compound	symmetry	system	lab value	method	remark	result
GaAl6P7	R3m	-	-	HSE06	-	theoretical min. direct gap 3.113 eV
C13H9NSe	P2_12_12_1	pressurized to 2 GPa	-	HSE06+D3(BJ)	-	theoretical min. direct gap 3.080 eV
AgBC4N4	P-43m	+1.6% biaxial strain in the (001) plane, other dimensions held	-	HSE12	-	theoretical min. direct gap 6.770 eV; median optical transition energy 10.55 eV
TlSeS	P21/c	-	-	PBEsol+D3(BJ)	doubtful: the cell's symmetry or starting geometry may have kept it from a lower structure	theoretical min. direct gap 0.795 eV
BeHgCdS3	Imm2	using the BeHgZnS3 cell parameters	-	HSE06	-	theoretical min. direct gap 2.174 eV; median optical transition energy 7.217 eV
Sb2S2Se	R-3m	-	Sb2S2Se (alloy, Pnma): band gap = 1.42 eV (film, optical transmission)	HSEsol	-	theoretical min. direct gap 0.809 eV
SnGe2C3Si2	P1	+1.2% biaxial strain parallel to (001)	-	HSE06	-	theoretical min. direct gap 0.571 eV; total energy per atom referenced to zero strain 3.430 meV per atom; direction-averaged in-plane stress σip (positive for tension) 3.220 GPa
Sn2Pb3Se3Te2	R-3m	-	-	PBEsol	doubtful: the gap is so narrow that the bands may be crossed or inverted	theoretical min. direct gap 0.164 eV